PBEsol predicts that CoPd$_2$Ni$_3$ (space group C2, #5) (-2% uniaxial strain along [001]) has a unit cell dimension a of 7.742 Å, a length of lattice vector b of 4.532 Å, a cell length c of 4.767 Å, a calculated density of 10.39 g/cm3, an average nearest-neighbor distance ⟨d$_{NN}$⟩ of 2.487 Å and a shortest center-to-vertex distance in the Ni coordination polyhedron of 2.466 Å. LDA gives Ge2Si (space group Imm2) (at 2 GPa) a wavenumber of the lowest-lying optical phonon at the Brillouin zone centre (negative if imaginary) of 87.77 cm^-1. SCAN predicts that ThPtSn (space group F-43m) has a calculated minimum direct band gap of 0.711 eV. PBE predicts that NiAs-type PtSb (+2% biaxial strain in the (0001) plane) has a volume per atom of 22.0 A^3/atom. In the lab, unstrained PtSb (P63/mmc) shows a volume of 20.10 Å³/atom (diffraction). PBE+D3(BJ) gives GaAl$_2$B$_3$N$_6$ (space group Cm, #8) a volume per atom of 8.9 A^3/atom. PBEsol predicts that Ba$_2$ZrTaO$_6$ (space group P4/mmm, #123) (+2% uniaxial strain along [100]) has a density of states within about 0.2 eV of the Fermi energy of 0.186 states/eV per atom, a strain energy per atom of 5.205 meV per atom and a σ$_{uniaxial}$ (tensile > 0) of 5.577 GPa. MACE-MPA-0 (machine-learned potential) gives FeCoPt (space group P3m1, #156) a modulus of rigidity (Hill average) of 75.78 GPa, an E$_{VRH}$ of 200.6 GPa, an elastic stiffness c11 of 330.3 GPa, an elastic stiffness c12 of 137.9 GPa, an elastic stiffness c13 of 119.1 GPa and an elastic stiffness c33 of 297.7 GPa. PBE predicts that InAl2Bi3 (space group P3m1) has a wavenumber of the lowest-lying optical phonon at the Brillouin zone centre (negative if imaginary) of 22.76 cm^-1.